Simulation summary

compound & symmetry & system & measured & theory & remark & result \\
\hline
Zr$_{3}$Cu$_{3}$O & No. 227 & $\mathrm{He_{i}}$ defect & - & DFT-r2SCAN & in a cell of 28 atoms & binding energy of one added He atom -2.35 eV; volume that one added He atom takes up 2.6 Å³ \\
TaMoO5 & C2/c & - & - & DFT-r2SCAN & - & formation energy -2.51 eV/atom \\
ZrTaN2 & P4/mmm & (001) surface & - & r²SCAN+rVV10 & - & surface energy 1.81 J/m2 \\
Ca$_{3}$SnSe$_{4}$ & No. 123 & - & - & HSE06 with spin-orbit coupling where it matters, averaged at 300 K, over all directions & - & mean hole mass in HSE06 0.10 mₑ \\
Tl$_{2}$SrTe$_{2}$ & No. 166 & - & - & r²SCAN+rVV10 & - & bulk modulus 26 GPa \\
Cu$_{2}$GaBS$_{4}$ & No. 82 & - & - & DFT-r2SCAN & - & shear modulus 50 GPa; Young's modulus 129 GPa \\
Ca$_{2}$TiO$_{4}$ & No. 139 & - & - & DFT-r2SCAN & - & formation energy -3.34 eV/atom \\
InGaAsP & No. 160 & $\mathrm{Ti_{In}}$ defect & - & the study of a defect in HSE06 (with r²SCAN+rVV10's lattice and size correction) & - & defect's donor level by HSE06, below the conduction-band bottom 0.31 eV; defect's deepest level by HSE06, from the nearer band edge 0.31 eV \\
orthorhombic Y$_{3}$Ge$_{5}$ & - & - & - & DFT-r2SCAN & - & formation energy -0.77 eV/atom \\
Nb$_{7}$Ru$_{6}$B$_{8}$ & No. 175 & - & - & DFT-r2SCAN & - & net magnetic moment 0.00 μB/atom \\
Ba$_{5}$Y$_{8}$Mn$_{4}$O$_{21}$ & No. 87 & - & - & r²SCAN+U & - & largest atomic moment 3.97 μB; magnetisation 0.00 T; lead of parallel spins over the best other order -5 meV per magnetic atom \\
CaAu & No. 221 & - & - & DFT-r2SCAN & - & density 8.40 g/cm³; energy above competing phases 38 meV/atom; cohesive energy 3.57 eV/atom; states at Fermi level 0.66 per eV per atom \\
TiRe3 & Immm & - & - & DFT-r2SCAN & - & net magnetic moment 0.00 μB/atom \\
Ca$_{2}$PbI$_{6}$ & No. 166 & - & - & r²SCAN+rVV10 & - & density 4.72 g/cm³; energy above competing phases 1 meV/atom; cohesive energy 3.28 eV/atom \\
SrCa$_{2}$P$_{2}$ & No. 62 & - & - & r²SCAN+rVV10 & - & volume 26.5 Å³/atom \\
BeSO$_{4}$ & No. 82 & - & density = 2.44 g/cm³ (α, tetragonal) & r²SCAN+rVV10 & - & density 2.58 g/cm³; energy above competing phases -174 meV/atom; cohesive energy 5.08 eV/atom \\
Ruddlesden-Popper K$_{3}$Zn$_{2}$F$_{7}$ & - & - & - & r²SCAN+rVV10 & - & bulk modulus 67 GPa \\
SrGeO3 & P212121 & - & SrGeO3 (Pm-3m): bulk modulus = 194 GPa (powder X-ray diffraction in a diamond anvil cell) & DFT-r2SCAN & - & bulk modulus 59 GPa \\
HfTa$_{3}$C$_{2}$ & No. 164 & - & - & DFT-r2SCAN & - & formation energy -0.69 eV/atom \\
Cu$_{12}$Nb$_{4}$Te$_{15}$S & No. 160 & - & - & HSEsol & - & calculated band gap 1.49 eV \\
NdSbO4 & P21/c & (100) surface & - & DFT-r2SCAN & 4f levels left out & ionization energy 5.72 eV \\
Nb5Ga13 & Cmmm & (010) surface & - & DFT-r2SCAN & - & surface energy 1.53 J/m2 \\
ThCo$_{2}$Sn$_{2}$ & No. 129 & - & - & DFT-r2SCAN & - & largest atomic moment 1.36 μB; magnetisation 0.00 T; size of the spin polarisation at Fermi level 0.00 % \\
Sc$_{3}$Rh$_{4}$Ga & No. 166 & - & - & DFT-r2SCAN & - & net magnetic moment 0.00 μB/atom \\